First-principles data

Compound & Space group & System & Functional & Remark & Result & experiment \\
\hline
oldhamite (calcium monosulfide) & - & (001) in-plane biaxial strain of +1.5%, no out-of-plane cell relaxation & GGA-PBE & - & calculated smallest direct gap 3.184 eV & unstrained CaS (Fm-3m): smallest direct gap = 5.34 eV \\
Mg$_2$CdHg$_2$Te$_5$ & I-4m2 & - & MACE-MPA-0 (machine-learned potential) & - & shear modulus (Hill average) 12.99 GPa; Young's modulus (Hill average) 34.53 GPa; elastic constant C11 55.83 GPa; elastic constant C12 17.41 GPa; elastic constant C13 28.29 GPa; elastic constant C33 43.61 GPa & - \\
MnPt$_2$CoB$_2$ & Cm & biaxial ε$_∥$ = +1.2%, (001) plane & GGA-PBEsol & - & longest distance from B to its first shell of neighbours 1.936 Å; strain normal to the (001) plane -1.704 % & - \\
Cu$_9$InSn$_2$ & P2 & in the unit cell of Au$_9$InSn$_2$ & GGA-PBEsol & - & mean distance to the nearest neighbour 2.561 Å; mean distance from the Cu site to its 12 nearest neighbours 2.917 Å & - \\
CuInSe$_2$ (copper indium selenide) & R3m & - & GGA-PBEsol & - & formation energy -0.4 eV per atom & CuInSe2 (I-42d): formation enthalpy = -200 kJ/mol \\
PtNi3Al4 & Cmmm & - & GGA-PBEsol & - & longest distance from Al to its first shell of neighbours 3.102 Å & - \\
Ge2Bi2Te5 & Cm & -2.4% biaxial strain in the (001) plane & GW (G0W0@PBE) & doubtful: the k-points may have missed a band edge, or a crossing of bands & calculated smallest direct gap 0.433 eV & - \\
AlN (aluminium nitride) & - & - & PW91 & - & elastic constant C33 357.7 GPa; elastic constant C44 111.6 GPa; Poisson's ratio (Hill average) 0.244; Vickers hardness (empirical estimate) 18.29 GPa; longitudinal speed of sound in a polycrystal 10.60 km/s; transverse speed of sound in a polycrystal 6.163 km/s & C33 = 389 GPa (wurtzite, 298 K), C44 = 118 GPa, Poisson's ratio = 0.237 (ceramic, sintered, 4-6 um grains, 1-2% voids), Vickers hardness = 1200 kgf/mm², or 11.77 GPa (hexagonal), longitudinal speed of sound = 11.27 km/s, transverse speed of sound = 6280 m/s (ceramic) \\
HfSSe & P21/m & +1.6% uniaxial strain along [001], other dimensions held & PBE+D3(BJ) & - & lowest optical phonon at the zone centre (negative if imaginary) 56.39 cm⁻¹ & - \\
MgAgZn$_2$ & Fm-3m & at 4 GPa & GGA-PBEsol & without LO-TO splitting & highest zone-center phonon frequency 265 cm⁻¹ & - \\
GaAlNP & P3m1 & - & PET-OMAD-S (machine-learned potential) & - & volume 15 Å³ per atom & - \\
YSc$_2$InN$_4$ & I4/mmm & - & r²SCAN & doubtful: two programs disagree under PBEsol & lowest optical phonon at the zone centre (negative if imaginary) 143.2 cm⁻¹ & - \\
Ba$_2$BiTaO$_6$ & P4/mmm & at 7.5 GPa & GGA-PBE & doubtful & density of states within about 0.2 eV of the Fermi level 0.094 states/eV per atom & - \\
MnCo & P-6m2 & +1.5% uniaxial deformation along [0001] & TPSS & - & density of states within about 0.2 eV of the Fermi level 1.342 states/eV per atom; mean Fermi velocity 3.146 10⁵ m/s & - \\
Sr$_2$SnPbO$_6$ & I4/m & - & GGA-PBEsol & - & lowest optical phonon at the zone centre (negative if imaginary) -109.2 cm⁻¹ & - \\
GeHf$_5$N$_8$ & F-43m & - & GGA-PBEsol & - & bulk modulus 228 GPa & - \\
Ca$_3$SrS & Pm-3m & - & PET-OMAD-S (machine-learned potential) & - & formation energy -0.7 eV per atom & - \\
alpha-cristobalite SiO2 & P41212 & - & SevenNet-l3i5 (machine-learned potential) & without LO-TO splitting & highest zone-center phonon frequency 1173 cm⁻¹ & highest zone-centre phonon = 1196 cm⁻¹ (powder, infrared spectroscopy) \\
ScNbAs$_2$Cl$_2$ & P-6m2 & - & GGA-PBE & doubtful: it includes the strain energy of another functional's geometry & formation energy -0.6 eV per atom & - \\
BaTiO$_3$ (barium titanium oxide) & I4/m & biaxial ε$_∥$ = -1%, (001) plane & r²SCAN & - & calculated band gap 2.9 eV & unstrained BaTiO3 (perovskite, P4mm): band gap = 3.3 eV (approximate) \\
CoIr$_2$NiSi$_4$ & Pm & (001) in-plane biaxial strain of -1.5%, no out-of-plane cell relaxation & GGA-PBE & - & mean distance to the nearest neighbour 2.332 Å; shortest distance from Si to its first shell of neighbours 2.296 Å; longest distance from Si to its first shell of neighbours 2.720 Å & - \\
calcite-type nickelous carbonate & - & - & GGA-PBEsol & - & density 4.507 g/cm³; mean distance to the nearest neighbour 1.442 Å; lattice constant a 4.573 Å; lattice constant c 14.49 Å; mean distance from the Ni site to its 6 nearest neighbours 2.047 Å & density = 4.39 g/cm³ (calcite type), a = 4.612, c = 14.735 Å (calcite type) \\
ZrPtSe$_4$ & P-3m1 & -3% strain along [11-20], no Poisson relaxation & GFN1-xTB (tight binding) & doubtful: it relaxed to a cell whose proportions differ from the given one's by over 8% & density of states within about 0.2 eV of the Fermi level 0.383 states/eV per atom; energy relative to the unstrained cell 6.473 meV/atom; uniaxial stress, positive in tension -3.295 GPa & - \\
AlTaTe$_4$ & P-6m2 & - & r2SCAN+rVV10 & - & calculated band gap 0.0 eV & - \\
novgorodovaite (CaCH$_2$O$_3$Cl) & - & - & r²SCAN & doubtful & mean electron effective mass 3.46 electron masses & - \\
ordered GaP$_{0.4}$As$_{0.6}$ & R3m & biaxial ε$_∥$ = -1.5%, (0001) plane & GGA-PBE & - & mean electron effective mass 0.05 electron masses & - \\
ordered Sn$_{0.5}$Si$_{0.125}$Ge$_{0.375}$ & P3m1 & (0001) in-plane biaxial strain of +3%, no out-of-plane cell relaxation & PET-MAD-S 1.6 (machine-learned potential) & - & energy relative to the unstrained cell 19.26 meV/atom; mean in-plane stress, positive in tension 3.415 GPa & - \\
LuNiFeO$_4$ & R3m & biaxial ε$_∥$ = -3%, (0001) plane & GGA-PBE & - & calculated band gap 0.0 eV & - \\
wurtzite boron monophosphide & - & - & HSE03 & - & calculated band gap 1.4 eV & BP (F-43m): band gap = 2.1 eV \\
HfSnSi$_2$O$_8$ & I-4m2 & - & GGA-PBEsol & - & volume 11 Å³ per atom & - \\
NaLa2FeO6 & R-3 & -1% biaxial strain in the (11-20) plane & SevenNet-0 (machine-learned potential) & - & energy relative to the unstrained cell 0.716 meV/atom; mean in-plane stress, positive in tension -1.019 GPa & - \\
ordered GaTe$_{0.5}$Se$_{0.5}$ & R3m & at 1 GPa & MACE-MPA-0+D3(BJ) (machine-learned potential) & - & lowest optical phonon at the zone centre (negative if imaginary) 52.58 cm⁻¹ & - \\